Calculated properties

Calculations on AgZnCdTlS4 in Ama2 with PET-OMat-S+D3(BJ) (machine-learned potential) yield an aggregate shear-wave velocity V$_S$ of 1.739 km s⁻¹ and a Debye temperature (elastic) of 203.4 K. With r2SCAN meta-GGA, we obtain for Nb$_5$Mo in P4/mmm, #123 a volume of 17.5 Å3/atom. Calculations on Pb$_5$Si$_{10}$C in P3m1, #156 (cell parameters taken from Sn$_5$Si$_{10}$C) with r2SCAN meta-GGA yield a mean NN distance of 2.373 angstrom and a mean bond length between the Pb site and its 4 nearest neighbours of 2.635 angstrom. Calculations on Rb$_2$NaBi in P6$_3$/mmc, #194 (cell parameters taken from K$_2$NaBi) with PET-MAD-S 1.6 (machine-learned potential) yield an elastic stiffness c44 of 8.01 GPa, an isotropic Poisson ratio (VRH) of 0.241, a longitudinal wave velocity of the polycrystalline aggregate of 2.692 km s⁻¹, an aggregate shear-wave velocity V$_S$ of 1.573 km s⁻¹ and a Debye temperature (elastic) of 152.1 K. With HSE06 hybrid DFT, we obtain for PdZn in Pmmn, #59 a volume of 14.6 Å3/atom. As measured, PdZn (P4/mmm) has a volume of 14.06 Å³/atom (diffraction). With DFT (PBEsol), we obtain for Sr2VInAl2S8 in P-42m an elastic stiffness c44 of 12.32 GPa, a highest spin magnetic moment among all atomic sites of 1.713 Bohr magnetons, an isotropic Poisson ratio (VRH) of 0.290, a longitudinal wave velocity of the polycrystalline aggregate of 4.346 km s⁻¹, an aggregate shear-wave velocity V$_S$ of 2.362 km s⁻¹ and a Debye temperature (elastic) of 272.8 K. With optB86b-vdW, we obtain for Ba$_2$TaSnO$_6$ in P4/mmm, #123 (remark: doubtful: it includes the strain energy of another functional's geometry) a heat of formation of -2.84 eV per atom. Calculations on Bi$_2$GeO$_5$ in Cmc2$_1$, #36 ((001) biaxial strain, ε$_∥$ = +3%, ε$_⊥$ = 0) with DFT-LDA yield a calculated band gap of 2.43 eV. When Bi2GeO5 (orthorhombic, Cmc21) is measured, the optical gap is 3.35 eV (powder, nanostructure, from absorption edge near 370 nm, nanosheet microflowers, UV-vis diffuse reflectance). With PBE0, we obtain for Sn5GeN8 in R-3m a calculated smallest valence-to-conduction band gap at the same k-point of 2.151 eV. With r2SCAN+D3(BJ), we obtain for CrV2S6 in C2/m a ρ$_{calc}$ of 3.790 g/cm³, a mean NN distance of 2.278 angstrom, a cell length a of 14.99 angstrom, a lattice parameter b of 3.126 angstrom, a c-axis lattice parameter of 6.945 angstrom and a cell angle beta (conventional cell) of 111.2 deg. Calculations on CrCoFe$_6$ in I4/mmm, #139 with OFR2 (remark: doubtful: it includes the strain energy of another functional's geometry) yield a heat of formation of 0.02 eV per atom. Calculations on CSi$_5$ in R32, #155 (+0.5% (0001) biaxial strain) with HSE06 hybrid DFT yield a relative change in the (0001) interplanar spacing of -0.097 %. With DFT (PBEsol), we obtain for FeWP2 in P-6m2 (remark: doubtful: the average over energy may be far from the value at the Fermi level itself, and can even change the other way) a mean density of states in a window of roughly ±0.4 eV centred on E$_F$ of 0.601 states/eV per atom. With PBEsol+SOC, we obtain for MgLuPd$_4$In$_2$ in R$\bar{3}$m, #166 a mean density of states in a window of roughly ±0.2 eV centred on E$_F$ of 0.372 states/eV per atom. Calculations on Fe3ZnCd2 in P4/mmm with r2SCAN+SOC yield a net magnetic moment μ of 1.33 Bohr magnetons per atom. Calculations on Br in I4/mmm with DFT-LDA yield a mean density of states in a window of roughly ±0.2 eV centred on E$_F$ of 0.393 states/eV per atom and an average Fermi velocity of 13.62 10⁵ m/s.